Calculated properties

crystal	space group	case	measured	functional	remark	result
ordered WS1.5Se0.5	-	2D slab	-	PBE0@PBE	doubtful	ionization energy 6.34 eV
gallium(II) telluride	-	2D slab, at the lattice parameters of GaSe	-	r2SCAN+rVV10	-	conduction-band effective mass 0.28 m_0
CdCsF6Fe	Imma	-	-	PBE+U	-	calculated E_CBM − E_VBM over the mesh k-points only (may exceed the true E_g, taken as 0 if below 0.1 eV) 3.49 eV
CoMnNi2	Pmmm	-0.5% strain applied along the [100] axis	-	DFT-PBEsol	-	longest Co–neighbour distance in the first coordination sphere 2.469 Å; average transverse strain 0.123 %
ordered TiS1.5Se0.5	P3m1	-	-	r2SCAN+rVV10	-	DOS within ~0.2 eV of E_F 0.165 states/eV per atom
MgCo3O4	Pmm2	at 10 GPa	-	r2SCAN+rVV10	-	DOS within ~0.2 eV of E_F 0.323 states/eV per atom; spin polarization P close to the Fermi level -68.24 %; largest atomic spin magnetic moment 2.623 μB
antifluorite lithia	-	-	electronic permittivity = 2.68 (infrared reflectivity), refractive index = 1.644 (at 589.3 nm, 293 K)	DFT-PBEsol	-	lowest optical phonon frequency at Γ (imaginary shown as negative) 446.2 1/cm; ⟨ε_∞⟩ 2.931; direction-averaged n(0) 1.712; birefringence Δn (n_e − n_o) 0.000
Bi3InSeTe5	Cm	-	-	DFT (LDA)	-	mean atomic volume 30.7 A^3/atom
AsGe2TaTe5	P3m1	-	-	optB88-vdW	-	formation enthalpy -0.08 eV per atom
Cd3MgTe6Zn2	P3m1	-	-	DFT-PBEsol	-	lattice parameter a 4.469 Å; c-axis lattice parameter 22.17 Å; mass density 5.445 g/cm³; mean nearest-neighbor separation 2.725 Å
AgF2I2Y	R3m	-	-	optB88-vdW	-	mean atomic volume 27.3 A^3/atom
Hg	C2/m	-	Hg (P21/c): volume = 45.13 Å³/atom (diffraction)	DFT-PBE	doubtful	mean atomic volume 30.4 A^3/atom
CuFeSeTe	Pmm2	-	-	DFT-PBEsol	-	net magnetization 0.77 μB per atom
AlGa5N6	P3m1	uniaxially strained by +1% along [11-20], zero transverse strain	-	MACE-MPA-0 (machine-learned potential)	-	strain energy 1.111 meV per atom; uniaxial stress σ (positive in tension) 3.082 GPa
ordered Hf0.5Zr0.5Se2	P-3m1	strained +3.6% in shear between [1-100] and [11-20]	-	PBE+D3(BJ)	-	lowest optical phonon frequency at Γ (imaginary shown as negative) 26.17 1/cm
alpha-quartz silicon dioxide	-	-1.5% (0001) biaxial strain	-	MACE-MPA-0 (machine-learned potential)	-	strain energy 1.660 meV per atom; half-trace of the in-plane stress tensor (compression negative) -1.346 GPa